DFT results

PHF2 [P212121], -2.25% biaxial strain in the (001) plane by r²SCAN+D3(BJ) -> longest F–X distance (X = first-shell neighbor) 1.614 Å, lattice strain Δd/d0 of the (001) planes 0.708 %
hcp iridium [P63/mmc] by vdW-DF -> electronic density of states near the Fermi level (within about 0.2 eV) 1.323 states/eV per atom, GH 115.4 GPa, Young's modulus (Voigt–Reuss–Hill average) 306.8 GPa, energy relative to fcc 70.76 meV/atom [experiment: Ir (Fm-3m): shear modulus 220 GPa (298 K), Young's modulus 530 GPa]
AlGa3N4 [P3m1], -2.25% uniaxial strain along [11-20] by PBE -> orientationally averaged effective hole mass (harmonic average) 0.525 m₀
Ti2TaNbCo8 [R3m], uniaxial ε_[11-20] = +4.5%, ε⊥ = 0 by MACE-MPA-0 (machine-learned potential) -> E(ε) − E(0) 22.70 meV/atom, applied uniaxial stress (σ > 0 for tension) 12.27 GPa
w-boron nitride [P63mc], under uniaxial strain of +1% in the [0001] direction by r2SCAN -> cell volume per atom 5.9 Å³/atom [experiment: unstrained BN (F-43m): volume 5.91 Å³/atom (diffraction)]
ordered Si0.25Ge0.75 [P3m1], (0001)-plane biaxial strain: +0.75% by r2SCAN -> cell volume per atom 22.3 Å³/atom
WTiCN [P-3m1], +1.5% biaxial strain parallel to (0001), zero out-of-plane strain by SevenNet-l3i5 (machine-learned potential) -> E(ε) − E(0) 10.04 meV/atom, avg. in-plane stress (+ = tension) 9.992 GPa
ordered Sn0.5Ge0.5O [P4mm] by rev-vdW-DF2 -> cell volume per atom 16.0 Å³/atom
Ba2AgInO4 [P4/mmm] by PW91 -> formation energy per atom -1.84 eV per atom
Cd2Zn3SeTe4 [R3m], pressure: 0.5 GPa by rev-vdW-DF2 (remark: doubtful: the cell isn't fully relaxed) -> cell volume per atom 30.5 Å³/atom
Ge2Bi2Te5 [Cm], (001)-plane biaxial strain: -2.4% by PBEsol -> longest Ge–X distance (X = first-shell neighbor) 3.266 Å, lattice strain Δd/d0 of the (001) planes 1.344 %
Pt5Ni3Ge2Si6 [Pm] by vdW-DF -> electronic density of states near the Fermi level (within about 0.4 eV) 0.300 states/eV per atom
OsAgS3 [R3c], +2% biaxial strain parallel to (0001), zero out-of-plane strain by PBE -> mean nearest-neighbor separation 2.375 Å, minimum first-shell coordination distance d_min of Ag 2.562 Å, longest Ag–X distance (X = first-shell neighbor) 2.642 Å
HfIr3 [Pm-3m] by WC -> electronic density of states near the Fermi level (within about 0.2 eV) 0.717 states/eV per atom, average vF 4.854 10⁵ m/s
BaBi2 [Cmcm] by LDA -> electronic density of states near the Fermi level (within about 0.2 eV) 0.370 states/eV per atom
ordered Al0.5Ga1.5O3 [Cm], (010)-plane biaxial strain: +2% by PBE -> orientationally averaged effective hole mass (harmonic average) 3.488 m₀